Simulation summary

Compound; Symmetry; Case; experimental value; Theory; Remark; Result
Si₃CGe₂; P3m1; Sb substitutional on Ge (Sb_Ge) (site 1 of 2), 1 out of 8; -; DFT-PBEsol; -; "unit cell dimension a 3.674 Å; c-axis lattice parameter 9.101 Å; mean distance between the dopant and its 4 nearest neighbours 2.508 Å; ΔV/V (per-atom volumes) 2.566 %"
BaSnF4; P4/nmm; sheet, 2 layers; -; PBE+D3(BJ); -; "average nearest-neighbor distance ⟨d_NN⟩ 2.348 Å; out-of-plane distance between the outermost atoms 19.24 Å; average spacing between adjacent layers 10.95 Å"
ordered Ge₁.₅Si₁.₅N₄; R3̄m; neutral Ge vacancy (V_Ge) (4-fold site), 28-atom cell, μ_i = μ_i(pure element); -; r²SCAN+rVV10; doubtful: it includes the strain energy of another functional's geometry; ΔE_f 8.59 eV
CuSn₄; Ccce; -; -; DFT-r2SCAN; -; formation enthalpy 0.13 eV atom⁻¹
WTiSe₂Te₂; P6̄m2; -; -; rev-vdW-DF2; -; "unit cell dimension a 3.513 Å; c-axis lattice parameter 13.16 Å"
Ba₃TaTi₂O₉; Cmmm; neutral Ba vacancy (V_Ba) (site 1 of 2), 30-atom host supercell; -; DFT-PBEsol; -; "average outward displacement of the defect's nearest neighbors 0.053 Å; maximum atomic displacement in the host lattice 0.183 Å"
rocksalt lead telluride; Fm3̄m; In substitutional on Pb (In_Pb), 1 out of 16; -; DFT-HSE06; -; largest local magnetic moment (spin contribution) 0.221 Bohr magnetons
3R-WS2; R3m; V substituting for W, 25% V; undoped WS2 (3R, R3m): optical gap = 2.07 eV; DFT (LDA); -; "calculated maximum bandgap in the neighbourhood of the Fermi energy 0.654 eV; calculated gap between the highest occupied and lowest unoccupied levels 0.000 eV"
LaYGeO₅; Pc; As substitutional on O (As_O) (site 4 of 10), 1 out of 20; -; HSE06@PBE; -; "calculated maximum bandgap in the neighbourhood of the Fermi energy 1.902 eV; calculated gap between the highest occupied and lowest unoccupied levels 1.373 eV; total magnetization of the cell 1 Bohr magnetons; largest local magnetic moment (spin contribution) 0.260 Bohr magnetons"
Si2CO2; I-4m2; -; -; DFT (LDA); -; formation enthalpy -1.72 eV atom⁻¹
hcp Ru; P63/mmc; (0001) surface, 6.4 Å film; work function = 5.4 eV ((0001) face); DFT-PBE; -; electron work function 4.96 eV
titanium disilicide (TiSi₂); -; (010) film, thickness of about 10 Å, with substitution of the outermost Si by Ge; -; DFT-PBEsol; -; electron work function 4.64 eV